We ran r²SCAN on TiVP [P6̄2m] and found that its magnetization M is 0.4 μB per atom.
When CaFe₄Al₈ [I4/mmm] is calculated with r²SCAN, the magnetization M is 0.6 μB per atom.
When LaCo₂Pt₃ [P6/mmm] is calculated with GGA-PBE, the largest atomic magnetic moment is 1.51 μB, the saturation magnetisation μ_0M_s is 0.00 T, the magnitude of the spin polarization at the Fermi level is 0.0 % and the energy change from FM to the most stable non-FM ordering is -46 meV per magnetic atom.
We ran HSE on Li₂SnO₃ [C2/m] and found that its calculated Eg is 5.2 eV.
We ran r²SCAN on Mg₃TiCo₄Ge₄ [Pm] and found that its formation energy per atom is -0.3 eV/atom.
When Sr₃CoO₄ [C2/c] is calculated with r2SCAN+U, the crystal density is 5.11 g/cm³ and the energy above the convex hull of competing phases is 47 meV per atom.
When NbVCo4Zn2 [P4/mmm] is calculated with r²SCAN, the magnetization M is 0.0 μB per atom.
We ran GGA-PBEsol on Li₉Ge₂ [C2/m] and found that its calculated Eg is 0.0 eV.
We ran r2SCAN+D4 on H₂SeCl₂O₄ [Cm] and found that its crystal density is 2.57 g/cm³.
Measurements on BeF2 (P6222) find a volume of 12.43 Å³/atom (diffraction). We ran r²SCAN on BeF2 [P6322] and found that its cell volume per atom is 13 Å3/atom.
When Li6BaSnO6 [R-3m] is calculated with GGA-PBE, the formation energy per atom is -2.0 eV/atom.
We ran r²SCAN on VGeSi [P3212] and found that its K0 is 164 GPa.
We ran DD-r2SCANH on thortveitite (Sc₂Si₂O₇) and found that its DD-r²SCANH direct–fundamental gap difference Eg,dir − Eg is 0.20 eV.
We ran r2SCAN+U on Ca₂VTcO₆ [P2₁/c] and found that its cell volume per atom is 11 Å3/atom.
When OsReO₄ [P2₁2₁2] is calculated with r²SCAN, the cell volume per atom is 10 Å3/atom.
We ran r2SCANh on MnSiF₆ [P312] and found that its largest atomic magnetic moment is 4.31 μB, its saturation magnetisation μ_0M_s is 0.00 T and its energy change from FM to the most stable non-FM ordering is -1 meV per magnetic atom.
We ran r2SCAN+U on Li₃Mo₄O₈ [C2] and found that its magnetization M is 0.0 μB per atom.
When 1T-Li₂MnO₂ is calculated with r²SCAN, the largest atomic magnetic moment is 4.22 μB, the saturation magnetisation μ_0M_s is 0.00 T and the energy change from FM to the most stable non-FM ordering is -31 meV per magnetic atom.
We ran r2SCAN+rVV10 on Li₃AgI₄ [Pmn2₁] and found that its cell volume per atom is 33 Å3/atom.
When LiTh₆Pt₃ [P6₃mc] (non-spin-polarized) is calculated with r²SCAN, the cell volume per atom is 28 Å3/atom.
When the (210) surface plane of CsCl-type YIn is calculated with r²SCAN, the work function φ is 3.4 eV.
We ran r²SCAN on Ba₂SbAs [P2₁2₁2₁] and found that its crystal density is 4.87 g/cm³, its energy above the convex hull of competing phases is 24 meV per atom and its energy of cohesion is 3.62 eV/atom.
When AgHgF₈ [P1̄] is calculated with GGA-PBE, the formation energy per atom is -0.8 eV/atom.
We ran r²SCAN on CoTi₄S₈ [C2/m] and found that its formation energy per atom is -1.4 eV/atom.